Simulation summary

[CHGNet 0.3.0 (machine-learned potential)] Sc₄ZrFe₅ (No. 123), external pressure of 6 GPa: cell volume per atom = 14.5 Å3/atom
[DFT-r2SCAN] Y₆Ir₃CoNi₂Zn₃ (No. 44), ε = -2.25% along [001], all other strain components zero: mean distance to the closest neighbouring atom = 2.608 Å, shortest center-to-vertex distance in the Y coordination polyhedron = 2.811 Å, maximum first-shell Y–neighbour separation r_max = 3.529 Å
[HSE06+D3(BJ)] C₈H₁₀N₂O₃ (No. 9), external pressure of 4 GPa: calculated band-gap energy = 3.33 eV
[r2SCAN+rVV10] Si₂H₂Cl₄ (No. 14), [001] axis strained uniaxially by +1.5% (remark: doubtful): m_h* (harmonic average over directions) = 7.026 m0
[DFT-r2SCAN] Cu4P2O9 (Pnma): ΔH_f = -1.54 eV atom⁻¹
[SCC-DFTB+LJ (tight binding)] C₂₆H₂₆S₂ (No. 2), external pressure of 1 GPa: m_h* (harmonic average over directions) = 3.686 m0
[HSE12s] ordered TiP₀.₅Sb₀.₅ (No. 194), [11-20] axis strained uniaxially by -2%: average DOS within approximately ±0.2 eV of the Fermi level = 0.276 states/eV per atom, strain-induced change in total energy = 3.244 meV/atom, σ (uniaxial, tension positive) = -3.031 GPa
[DFT-r2SCAN] Rb₂KNbO₄ (No. 121): calculated band-gap energy = 3.73 eV
[rSCAN] ZnTiBr₆ (No. 148) (remark: doubtful: it includes the strain energy of another functional's geometry): ΔH_f = -1.25 eV atom⁻¹
[DFT-HSE06] YScInN3 (Imm2), +0.75% uniaxial strain along [001]: calculated minimum direct energy gap = 2.656 eV
[DFT-HSE06] Ni₈Sn₃ (No. 12): average DOS within approximately ±0.4 eV of the Fermi level = 0.445 states/eV per atom
[DFT (LDA)] KCNS (No. 57): calculated minimum direct energy gap = 3.884 eV
[DFT-PBEsol] Ba2UP2O10 (C2/m), +1.5% biaxial strain in the (100) plane: strain-induced change in total energy = 1.750 meV/atom, direction-averaged in-plane stress σ_ip (positive for tension) = 1.167 GPa
[r2SCAN+D3(BJ)] C₂₆H₁₆ (No. 2), external pressure of 1.5 GPa (remark: without LO-TO splitting): highest optical phonon frequency at Γ = 3209 cm^-1
[optPBE-vdW] CsKMg2BiSb (Aem2), on the lattice of RbKMg2BiSb: calculated minimum direct energy gap = 0.983 eV
[OFR2] Rb2PdNiH6 (P-3m1): cell volume per atom = 14.5 Å3/atom
[rev-vdW-DF2+U] Na₂ZnSiTe₄ (No. 82), external pressure of 2 GPa: electron effective mass m* = 1.07 m0
[OFR2] MgCo2BiO6 (R3): calculated band-gap energy = 0.00 eV
[PET-OMat-S (machine-learned potential)] Ta2Fe3Al (P4/mmm): elastic stiffness constant C44 = 83.66 GPa, isotropic Poisson ratio (VRH) = 0.318, polycrystalline longitudinal sound velocity = 5.217 km/s, speed of sound (shear waves, polycrystal) = 2.696 km/s, Debye temperature from elastic wave velocities = 377.1 K
[DFT-PBEsol] Cu2ZnSnS4 (Pmn21), -1.2% biaxial strain in the (010) plane: strain-induced change in total energy = 2.556 meV/atom, direction-averaged in-plane stress σ_ip (positive for tension) = -1.635 GPa
[optB88-vdW] carbon dioxide (CO₂) (No. 136), external pressure of 1.5 GPa: cell volume per atom = 12.4 Å3/atom; vs lab value: CO2 (Pa-3) at ambient pressure: volume = 14.82 Å³/atom (150 K, diffraction)
[DFT-PBEsol] Mn₃Ir₄Ga (No. 47), under biaxial strain of -2.4% in the (001) plane (remark: doubtful): average DOS within approximately ±0.2 eV of the Fermi level = 0.598 states/eV per atom, spin polarisation of the electronic states near the Fermi level = 4.45 %, highest spin magnetic moment among all atomic sites = 2.812 Bohr magnetons, strain-induced change in total energy = 21.93 meV/atom, direction-averaged in-plane stress σ_ip (positive for tension) = -11.50 GPa
[DFT-HSE06] LiBSe₂ (No. 122), [001] axis strained uniaxially by -0.5%: electron effective mass m* = 0.39 m0
[PET-OMat-S (machine-learned potential)] Ca₆AlSnO₂ (No. 225) (remark: without LO-TO splitting): highest optical phonon frequency at Γ = 322 cm^-1